First-principles data

Compound	Space group	System	lab value	Method	Computed E_gap [eV]
SnPtS3Se	Cm	-	-	DD-PBE0	1.12
Mg3HgO4	Imm2	-	-	PBEsol	0.71
AuInSn	P2/m, #10	-	-	HSE06	0.00
AuCuLu10	I4/mmm, #139	+2.4% uniaxial strain along [001], other dimensions held	-	HSE06	0.00
Nb2Pd	P4/nmm, #129	on the lattice of V2Pd	-	HSE06	0.00
W2AlInO8	Cm	-	-	TM	0.98
GaNb	Cmcm, #63	-1% biaxial strain in the (010) plane	-	PBEsol	0.00
ordered GaP0.2As0.4Sb0.4	Imm2, #44	-	-	r²SCANh	1.09
WRu	Pmma	-	WRu (phase not stated): band gap = 0 eV (a metal, no gap)	PBEsol	0.00
ordered In0.25Ga0.75P0.5Sb0.5	Pm, #6	-4.5% uniaxial strain along [100], other dimensions held	-	PBEsol+D3(BJ)	0.00
Na2O6SeSi	R3, #146	on the lattice of Na2SiTeO6	-	ωB97X	9.13
NbRu2	I4/mmm, #139	-	-	HSE06	0.00
ordered CdS0.75Se0.125Te0.125	R3m, #160	-	-	HSE06	0.55
CuNi2W	I-4m2, #119	-	-	HSE06	0.00
BiNa3S4	I-43m, #217	on the lattice of Na3SbS4	-	PBEsol	0.58
Au2S3Si	Cc, #9	-	-	GW (G0W0@r²SCAN)	2.48
ordered Cd0.8Zn0.2S0.6Te0.4	R3m, #160	-	-	HSE06	0.66
BeCd2S2Se2Zn	Pm, #6	-	-	WC	1.40
InNi3	Pm-3m, #221	-2.4% uniaxial strain along [001]	unstrained InNi3 (P63/mmc): band gap = 0 eV (a metal, no gap)	r²SCAN+rVV10	0.00
Al2B3N5	Imm2	at 9 GPa	-	LDA	3.02
TiAgZnIn	Cmm2	-	-	PBEsol+DMFT	0.00
TaTiNb4Si4	P4/m	-0.5% biaxial strain in the (001) plane	-	HSE03	0.00
AsBr3Cl3MgRb	P1, #1	-	-	HSE06	4.10
ordered CaS0.5Se0.5	R-3m, #166	+0.75% uniaxial strain along [0001]	-	mBJ	3.02